When Mg2Pt2TlHgSi2 (P3m1) (1 + 1 superlattice) is calculated with DFT (PBE), the formation energy per atom is -0.34 eV/atom.
We ran DFT (PBE) on Pd2SiGe (P21/c) (2 + 2 superlattice) and found that its density of states within about 0.4 eV of the Fermi energy is 0.314 states/eV per atom.
We ran revPBE+D3 on a freestanding sheet of tin disulfide (bilayer, 180° twist, S on top of Sn) and found that its E<sub>vac</sub> − E<sub>CBM</sub> is 5.21 eV.
When a freestanding sheet of Zn<sub>2</sub>PBr (parallel bilayer, Br-on-Br stacking) is calculated with PBE+D3(BJ) (remark: doubtful), the E<sub>vac</sub> − E<sub>CBM</sub> is 4.20 eV.
When a freestanding sheet of platinum diselenide (bilayer, 180° twist, Se above subsurface Se) is calculated with HSEsol, the theoretical band gap is 0.93 eV.
We ran rev-vdW-DF2 on a freestanding sheet of CdSiSeTe<sub>2</sub> and found that its cell parameter a is 3.819 Å, its mean nearest-neighbour distance is 2.778 Å and its vertical distance between the top and bottom atoms is 6.888 Å.
When ordered In0.5Al0.25Ga0.25As0.25Sb0.75 (Pm, No. 6) ((2+2) SL) is calculated with MACE-MPA-0+D3(BJ) (machine-learned potential), the Voigt–Reuss–Hill shear modulus is 21.07 GPa, the Young's modulus (Voigt–Reuss–Hill average) is 55.67 GPa, the ν<sub>VRH</sub> is 0.321, the empirical Vickers hardness estimate is 3.181 GPa, the polycrystalline longitudinal sound velocity is 3.887 km/s and the isotropic aggregate V<sub>S</sub> is 1.994 km/s.
We ran MACE-MPA-0 (machine-learned potential) on FeSeS (Pmn2<sub>1</sub>, No. 31) and found that its Voigt–Reuss–Hill shear modulus is 94.32 GPa, its Young's modulus (Voigt–Reuss–Hill average) is 230.1 GPa, its largest normal-mode wavenumber at the simulation cell's Brillouin-zone center is 330.1 cm-1, its ν<sub>VRH</sub> is 0.220, its polycrystalline longitudinal sound velocity is 6.487 km/s and its isotropic aggregate V<sub>S</sub> is 3.888 km/s.
We ran PET-OMat-S (machine-learned potential) on Zr<sub>3</sub>CN (R3m, No. 160) and found that its atomic volume is 15.2 Å³/atom.
When Pb2HfTiN4 (Cm) (1 + 1 superlattice) is calculated with DFT (PBE) (remark: doubtful: it includes the strain energy of another functional's geometry), the formation energy per atom is -0.78 eV/atom.
When CoFeB<sub>2</sub> (Pmn2<sub>1</sub>, No. 31) is calculated with RPBE, the density of states within about 0.4 eV of the Fermi energy is 0.655 states/eV per atom, the near-E<sub>F</sub> spin polarization is -48.92 % and the maximum spin magnetic moment on a single atom is 1.263 Bohr magnetons.
When AlTi<sub>2</sub>C MAX phase is calculated with RPBE, the density of states within about 0.4 eV of the Fermi energy is 0.388 states/eV per atom.
We ran rev-vdW-DF2 on a freestanding sheet of GaInS<sub>2</sub> (two monolayers stacked with a 180° twist, sulfur over hollow sites) and found that its bilayer binding energy is 0.255 J/m².
When TaNbSb4 (P2/m) (1 + 1 superlattice) is calculated with r2SCAN+rVV10 (remark: doubtful: it includes the strain energy of another functional's geometry), the formation energy per atom is -0.26 eV/atom.
When AlAg (Pmma) (3 + 3 superlattice) is calculated with PET-MAD-S 1.6 (machine-learned potential), the atomic volume is 16.5 Å³/atom. In the lab, AlAg (R-3m) shows a volume of 17.18 Å³/atom (diffraction).
When TiMn<sub>2</sub>Co<sub>4</sub>Sb (P4/mmm, No. 123) (1/1 superlattice) is calculated with PET-OMat-S (machine-learned potential), the atomic volume is 13.0 Å³/atom.